Calculated properties

Q: What does DFT (PBE) give for ZrS2 in P42/nmc, No. 137?
A: The average volume per atom is 21 Å3/atom.

Q: What does DFT (PBEsol) give for hcp Fe in P63/mmc, No. 194?
A: The average volume per atom is 10 Å3/atom.
Experimentally, Fe (Im-3m) has a volume of 11.76 Å³/atom (298 K, diffraction).

Task: estimate the DFT (PBEsol) result for NiAl in R-3m, No. 166 (+0.8% [1-100] uniaxial strain).
Answer: average volume per atom 12 Å3/atom
Measurements on unstrained NiAl (Pm-3m) find a volume of 11.96 Å³/atom (diffraction).

Task: estimate the DFT (PBEsol) result for delta-Pd2Al3 in P-3m1.
Answer: average volume per atom 16 Å3/atom

Task: estimate the DFT (PBE) result for RuCoNiSi6 in P3m1, No. 156 (external pressure of 3 GPa).
Answer: average volume per atom 14 Å3/atom

Task: estimate the DFT (PBEsol) result for AgLaNCl in R3m (+2% biaxial strain in the (0001) plane).
Answer: average volume per atom 20 Å3/atom

Q: What does DFT-LDA give for CdInAlO4 in R3m (+0.75% biaxial strain in the (0001) plane)?
A: The average volume per atom is 12 Å3/atom.

Q: What does TPSS give for ordered BaZr0.5Ti0.5O3 in Fm-3m, No. 225?
A: The average volume per atom is 14 Å3/atom.

Task: estimate the DFT (PBE) result for rock-salt BaO in Fm-3m, No. 225.
Answer: average volume per atom 22 Å3/atom

Q: What does MACE-MPA-0 (machine-learned potential) give for ordered BeZnS0.5Te1.5 in Cm, No. 8 ((001) in-plane biaxial strain of +1%)?
A: The average volume per atom is 24 Å3/atom.

Task: estimate the PET-OMat-S (machine-learned potential) result for CrPd3Co2O6 in C2/m, No. 12 ((001) in-plane biaxial strain of +1.5%).
Answer: average volume per atom 11 Å3/atom

Task: estimate the DFT (PBEsol) result for SnTiC2 in R-3m, No. 166 ((0001) in-plane biaxial strain of -2.4%).
Answer: average volume per atom 11 Å3/atom

Task: estimate the DFT (PBEsol) result for TiSiO4 in C2 (+1% biaxial strain in the (001) plane).
Answer: average volume per atom 21 Å3/atom

Task: estimate the PET-OMAD-S (machine-learned potential) result for Al2B2N3Sb in P3m1 (at 10 GPa).
Answer: average volume per atom 11 Å3/atom

Q: What does PBE+D3(BJ) give for NaGa4 in I4/mmm, No. 139?
A: The average volume per atom is 20 Å3/atom.
In the lab, it shows a volume of 19.96 Å³/atom (diffraction).

Q: What does vdW-DF-C09 give for Au3Cd in Pm-3m, No. 221?
A: The average volume per atom is 18 Å3/atom.
As measured, Au3Cd (P4/mmm) has a volume of 17.46 Å³/atom (diffraction).